At the r²SCAN level, the Ca-Ni-Ag compound CaNiAg4 (P-6m2) shows a heat of formation of -0.04 eV atom⁻¹.
According to PET-OMat-S+D3(BJ) (machine-learned potential), HfSnSe4 (hafnium tin selenide) (Cm) has an average volume per atom of 25.2 A^3/atom.
At the r²SCAN level, the Ni-Al compound Ni5Al3 (Cmmm) (+2% biaxial strain parallel to (100)) shows a unit cell dimension a of 6.386 Å, a b lattice parameter of 7.539 Å, a lattice constant c of 3.800 Å, a D_calc of 6.797 g/cm3, an average nearest-neighbor distance of 2.426 Å and a d_min(Ni–first shell) of 2.376 Å. When unstrained Ni5Al3 (Cmmm) is measured, the density is 6.7 g/cm³.
According to GGA-PBEsol, CGe3Si2 (I-4m2) has a density of states within about 0.2 eV of the Fermi energy of 0.056 states/eV per atom, a Hill shear modulus of 63.54 GPa, a Young's modulus (Voigt–Reuss–Hill average) of 156.8 GPa, an elastic constant C11 of 180.2 GPa, an elastic constant C12 of 47.19 GPa and an elastic constant C13 of 64.55 GPa.
At the SevenNet-l3i5 (machine-learned potential) level, the Hf-In-Al compound Hf3In3Al2 (P-62m) (remark: doubtful: it relaxed to a cell whose proportions differ from the given one's by over 8%) shows an elastic constant C44 of 48.45 GPa, a Hill-averaged Poisson ratio of 0.380, an aggregate compressional wave velocity V_P of 3.628 km s⁻¹, a polycrystalline transverse sound velocity of 1.596 km s⁻¹ and a Θ_D (elastic) of 195.4 K.
At the HSE level, the Cd-Ru-Al compound CdRu2Al3 (P4/mmm) shows a minimum optical phonon frequency ω_min at the Γ point (imaginary modes negative) of 65.85 cm⁻¹.
At the GGA-PBEsol level, tantala (Cmmm) shows a mean κ_lat (T = 300 K) of 12.70 W/mK and an average lattice thermal conductivity of the isotopically pure crystal at 300 K of 12.71 W/mK. When Ta2O5 (phase not stated) is measured, the thermal conductivity is 0.2 W/(m K) (thin film coating, photothermal displacement).
According to HSE03, the Mg-Ru compound Mg3Ru (P63/mmc) has an average volume per atom of 17.3 A^3/atom.
According to MACE-MPA-0 (machine-learned potential), tungsten monohydride (P63/mmc) has an average volume per atom of 8.9 A^3/atom.
At the r²SCAN level, sodium hydrogen selenide (P21/m) shows a conduction-band effective mass of 0.30 m₀.
According to vdW-DF3-opt2, Ba2GeO6Zr (P4/mmm) has a conduction-band effective mass of 0.32 m₀.
At the WC level, KAgTe (P63/mmc) shows an orientationally averaged effective hole mass (harmonic average) of 0.112 m₀.
At the r²SCAN level, cubic strontium germanate (at 10 GPa) shows a minimum optical phonon frequency ω_min at the Γ point (imaginary modes negative) of 199.3 cm⁻¹, a one-third of the trace of the high-frequency dielectric tensor of 4.067, a directionally averaged long-wavelength refractive index of 2.017 and a n_e − n_o of 0.000.
According to HSE, Al2B2GaN5 (Imm2) has a computed E_g (direct) of 4.112 eV.
At the WC level, cubic perovskite barium stannate shows an average volume per atom of 14.4 A^3/atom. Experiment gives it a volume of 13.87 Å³/atom (diffraction).
According to GGA-PBEsol, MgSe2 (magnesium selenide) (I4/mcm) has an average volume per atom of 20.5 A^3/atom.